Simulation summary

Crystal; Symmetry; Method; Remark; Result; experiment
Ti3TlN; Cmcm; DFT (r2SCAN); -; "mass density 7.91 g/cm3; energy above the lowest-energy combination of other phases -4 meV atom⁻¹; cohesive energy per atom 5.09 eV atom⁻¹; DOS(E_F) 0.68 per eV per atom"; -
TiO (211) surface; Fm-3m; DFT (PBEsol); perhaps lowered by a distortion; surface energy 1.01 J m-2; -
Zr3Te2 (001) surface; I4/mmm; r2SCAN+rVV10; -; surface energy 0.23 J m-2; -
HfTi2Sn; Cmcm; DFT (r2SCAN); -; formation enthalpy -0.34 eV atom⁻¹; -
Cd3Te2Se; Cc; phonons at Γ and the response to a field (r2SCAN+rVV10); -; "static dielectric constant used in AMSET 10.4; effective polar phonon energy 22 meV"; -
Mn3Co4Si; I4/mmm; r2SCAN+DMFT at 600 K with a fixed double counting, paramagnetic, with an assumed rate for phonons; -; "DMFT resistivity at 600 K 172 μΩ·cm; paramagnetic DMFT Seebeck coefficient at 600 K 11 uV/K"; -
BaGa2GeS6; P1; r2SCAN+rVV10; -; calculated VBM–CBM gap 3.08 eV; BaGa2GeS6 (R3): band gap = 3.37 eV
ferroelectric LiNbO3; -; DFT (r2SCAN); without LO-TO splitting; ω_max(Γ) 889 cm-1; LiNbO3 (R-3): highest zone-centre phonon = 738 cm⁻¹ (powder, Raman scattering)
LaVN3; P1; DFT (r2SCAN); -; mean atomic volume 12.9 A^3/atom; -
Cu3MgV4O14; P1; r2SCAN+U; without LO-TO splitting; ω_max(Γ) 992 cm-1; -
Cd2Sn2AsP3; C2; Boltzmann equation in r2SCAN; -; "relative coherence contribution to the lattice thermal conductivity at 300 K (BTE, r2SCAN) 0.40 %; ratio of maximum to minimum directional lattice thermal conductivity at 300 K from the Boltzmann transport equation with the r2SCAN functional 1.16; 300 K lattice thermal conductivity (LTC) in the lowest-κ direction from r2SCAN Boltzmann transport calculations 11.93 W m-1 K-1; mean fractional phonon linewidth at T = 300 K from r²SCAN Boltzmann transport calculations 0.88 %; Tr(κ_L)/3 at 300 K from DFT (r2SCAN) and the Boltzmann transport equation 12.84 W m-1 K-1"; -
ordered Hg0.2Cd0.8O; I4/m; DFT (r2SCAN); -; magnetic moment 0.00 μB per atom; -
Bi4ZnO9; P2/c; DFT (r2SCAN); -; formation enthalpy -1.11 eV atom⁻¹; -
GeAs2; Pbam; r2SCAN+D4; -; bulk modulus 26 GPa; -
Tc2Fe3Ga3; Immm; DFT (r2SCAN); -; "mass density 8.94 g/cm3; energy above the lowest-energy combination of other phases 164 meV atom⁻¹; cohesive energy per atom 4.40 eV atom⁻¹; DOS(E_F) 0.71 per eV per atom"; -
CaHfF6; Fm-3m; DFT (r2SCAN); -; "mass density 3.60 g/cm3; energy above the lowest-energy combination of other phases 28 meV atom⁻¹; cohesive energy per atom 5.86 eV atom⁻¹"; -